First-principles data

Sc2ZnAl [P4/mmm], +3% biaxial strain in the (110) plane / r2SCAN meta-GGA / electronic DOS in a window of about ±0.2 eV centered on the Fermi energy: 0.607 states/eV per atom / average Fermi velocity: 3.813 10⁵ m/s / E(ε) − E(0): 19.25 meV/atom / average in-plane normal stress (+ tensile, − compressive): 5.062 GPa
HgPb3Se3Te [R3m] / GFN1-xTB (tight binding) / lowest optical-branch frequency at the BZ center (negative for an imaginary mode): 44.76 cm^-1
YHOSe [P2_1/m], -1.5% biaxial strain in the (001) plane / WC / average volume per atom: 16 A^3/atom
NbNi3Al4 [Pm] / HSE06 hybrid DFT / electronic DOS in a window of about ±0.2 eV centered on the Fermi energy: 0.417 states/eV per atom
Zr2Al3 [P4/m] / HSE06 hybrid DFT / calculated energy band gap: 0.0 eV
SrF2 [P-62m] / DFT (PBEsol) / total (electronic + ionic) dielectric constant: 12 [observed: SrF2 (Fm-3m): static permittivity 6.5 (300 K, 500 Hz to 100 GHz)]
Fe6Co2NiSi3 [Imm2] / HSE12 / calculated energy band gap: 0.0 eV
MgZr3Pt2AuAl2 [Amm2] / r2SCAN+SOC / electronic DOS in a window of about ±0.2 eV centered on the Fermi energy: 0.344 states/eV per atom
TiSnS2Se2 [Pm] / HSE06+D3(BJ) / average volume per atom: 22 A^3/atom
BaAg2Si2 [I4/mmm], -2% biaxial strain in the (110) plane / r2SCAN meta-GGA / electronic DOS in a window of about ±0.2 eV centered on the Fermi energy: 0.356 states/eV per atom / E(ε) − E(0): 7.155 meV/atom / average in-plane normal stress (+ tensile, − compressive): -2.700 GPa
h-BN, +3.6% shear strain between [11-20] and [0001] / r2SCAN+rVV10 (remark: doubtful: differences from other cells or methods may come from unequal k-meshes, smearings or other settings; without LO-TO splitting) / highest-frequency Γ mode without LO–TO splitting: 1371 cm^-1 [observed: unstrained BN (hexagonal, AA' stacking, P63/mmc): highest zone-centre phonon 1366 cm⁻¹ (Raman spectroscopy)]
Zn3SeTe2 [P6_3mc] / Stillinger-Weber (force field) (remark: without LO-TO splitting) / highest-frequency Γ mode without LO–TO splitting: 310 cm^-1
ordered ZrAgGa0.5Al0.5 [P-6m2] / HISS / electronic DOS in a window of about ±0.2 eV centered on the Fermi energy: 0.638 states/eV per atom
NbAsO5 [P4/n] / r2SCAN+rVV10 / formation enthalpy: -2.2 eV/atom
BaAgAuF6 [C2] / r2SCAN meta-GGA (remark: without LO-TO splitting) / highest-frequency Γ mode without LO–TO splitting: 601 cm^-1
Sc2Ag4Cu2B [I4/mmm], on the lattice of Sc2Rh4Cu2B / r2SCAN meta-GGA / electronic DOS in a window of about ±0.2 eV centered on the Fermi energy: 0.628 states/eV per atom
TiSi4C5 [Imm2] / PET-OMat-S (machine-learned potential) / formation enthalpy: -0.2 eV/atom
H4PbNCl3 [R3], at 4 GPa / r2SCAN meta-GGA / calculated min. direct gap: 3.035 eV
Ca3Cd2Al [P4/mmm] / r2SCAN meta-GGA / average volume per atom: 27 A^3/atom
Sc2BiO2 [I4/mmm] / DFT (PBEsol) / average volume per atom: 17 A^3/atom
cadmoselite (CdSe), -1% biaxial strain in the (0001) plane / DFT (PBEsol) (remark: without LO-TO splitting) / highest-frequency Γ mode without LO–TO splitting: 188 cm^-1
Ba2CN2Br2 [C2/m], -1.5% biaxial strain in the (001) plane / r2SCAN meta-GGA / a: 10.21 angstrom / lattice constant b: 4.611 angstrom / cell parameter along the c axis: 7.973 angstrom / crystal density: 4.222 g/cm^3 / mean nearest-neighbour distance: 2.255 angstrom / shortest bond length from Br to its first coordination sphere: 3.245 angstrom
ScVO4 [Cmcm] / PBEsol+U / mh* (harmonic average over directions): 2.496 m₀
NbVO5 [Pmn21] / HSE06 hybrid DFT / calculated energy band gap: 3.3 eV